CaMgTe2 (calcium magnesium telluride) (#166); HSE06; calculated least direct gap 3.24 eV; calculated band gap with spin-orbit coupling 2.10 eV
Li2SrB13 (lithium strontium boride) (#65); HSE06; calculated least direct gap 0.87 eV; calculated band gap with spin-orbit coupling 0.87 eV
Cd3SnTe5 (P1); HSE06; calculated least direct gap 1.26 eV
RbNbO3 (P42/m); HSE06; calculated least direct gap 4.20 eV
Sr3SbBr3 (#51); HSE06; calculated least direct gap 1.99 eV
SrTe2O7 (#19); r2SCANh; calculated least direct gap 3.31 eV; density 5.12 g/cm³; energy above competing phases 48 meV/atom
Sr10V6O25 (strontium vanadium oxide) (#174); HSE06; calculated least direct gap 3.55 eV
CrNbO4 (P-421m); HSE06; calculated least direct gap 3.67 eV [measured: CrNbO4 (alloy, P42/mnm): band gap = 2.39 eV (UV-vis diffuse reflectance)]
Dy2Ge3O9 (P-1); HSE06 (remark: 4f levels left out); calculated least direct gap 5.28 eV
HgNa2SiS4 (#82); HSE06; calculated least direct gap 3.51 eV; calculated band gap with spin-orbit coupling 3.20 eV
Sc4SeS5 (C2/m); HSE06; calculated least direct gap 0.99 eV; calculated band gap with spin-orbit coupling 0.95 eV
RbTlMgSnO4 (R3c); HSE06; calculated least direct gap 4.02 eV; density 5.61 g/cm³; energy above competing phases 67 meV/atom